1. Y4Se3O4 in Amm2: r2SCAN+D3(BJ)-ATM enthalpy of formation -3.16 eV atom⁻¹
2. KAgH2F4 in I422: vdW-DF2 CBM effective mass 0.56 mₑ
3. ordered InAs0.8Sb0.2 in I-4m2: SOGGA (remark: without LO-TO splitting) top zone-centre optical mode 219 1/cm
4. potassium sodium lithium telluride (K2NaLiTe2) in P-4m2: DFT (PBEsol) incompressibility 20 GPa
5. In3GaP3As in Pm, -2.25% biaxial strain in the (001) plane: PET-OMAD-S+D3(BJ) (machine-learned potential) V/N 23.3 Å³/atom
6. hexagonal molybdenum ditelluride, +2% biaxial strain in the (0001) plane, other dimensions held: DD-PBE0 calculated direct band gap 1.098 eV [experiment: MoTe2 (P63/mmc): smallest direct gap = 1.06 eV (roughly, as the A exciton's energy, at an unstated temperature, by spectroscopic ellipsometry, on exfoliated multilayer flakes)]
7. V3Ge2Sn in Imm2: r2SCAN+SOC (remark: doubtful) magnetization M 0.64 μB/atom
8. Ta2CrTiMn2 in C2/m: DFT (r2SCAN) (remark: doubtful) magnetization M 0.31 μB/atom
9. Fr4Au4Se3S in Imm2, at 4.5 GPa: DD-RSH-CAM+SOC calculated band-gap energy 2.89 eV
10. potassium lithium titanium telluride (K2Li2TiTe4) in C222: DFT (r2SCAN) (remark: without LO-TO splitting) top zone-centre optical mode 383 1/cm
11. HgZnSSe in R3m, -1.5% biaxial strain in the (0001) plane: DFT (PBEsol) (remark: without LO-TO splitting) top zone-centre optical mode 299 1/cm
12. Hf-Nb compound HfNb2 in Cmcm: DFT (r2SCAN) (remark: without LO-TO splitting) top zone-centre optical mode 208 1/cm
13. Lu2TeSeH2 in P-6m2, 1 + 1 superlattice: DFT (r2SCAN) V/N 16.9 Å³/atom
14. Hf2Nb2CN3 in Pmm2: DFT (PBEsol) V/N 11.1 Å³/atom
15. NbCo in Pmma: mBEEF V/N 13.6 Å³/atom
16. BAl2InN3P in Amm2: PET-OMat-S (machine-learned potential) V/N 12.5 Å³/atom